purple plague (AuAl2) in Fm-3m | GGA-PBEsol | average volume per atom 18 Å^3/atom [measured: volume = 18.00 Å³/atom (diffraction)]
cubic CaZnGe in F-43m | HSE12 | average volume per atom 22 Å^3/atom
tetragonal ordered Ge0.5Si0.5C in P-4m2, +2% biaxial strain in the (001) plane | GFN1-xTB (tight binding) | average volume per atom 12 Å^3/atom
YRhInAl4 in P4/mmm | r2SCAN+SOC | average volume per atom 19 Å^3/atom
KAg2SbSe4 in I-42m | HISS | average volume per atom 29 Å^3/atom
tetragonal ordered Mg0.25Zn0.75O in P-4m2, +1% biaxial strain in the (001) plane | GGA-PBEsol | average volume per atom 12 Å^3/atom
rhombohedral CaBi2SnO6 in R3, -0.5% uniaxial strain along [11-20] | GGA-PBEsol | average volume per atom 15 Å^3/atom
SrCdSn in P63mc | vdW-DF-cx | average volume per atom 28 Å^3/atom
Pb4SnTe5 in I4/mmm | optB88-vdW | average volume per atom 36 Å^3/atom
tetragonal Ti2CoAl2 in I4mm | SevenNet-l3i5 (machine-learned potential) (remark: doubtful: it relaxed to a cell whose proportions differ from the given one's by over 8%) | average volume per atom 15 Å^3/atom
rhombohedral ZnRhF6 in R-3, +0.8% biaxial strain in the (0001) plane | HISS | average volume per atom 13 Å^3/atom
rhombohedral SnSb2Te4 in R-3m, -1.2% biaxial strain in the (0001) plane | LDA | average volume per atom 31 Å^3/atom [measured: unstrained SnSb2Te4 (R-3m): volume = 31.94 Å³/atom (diffraction)]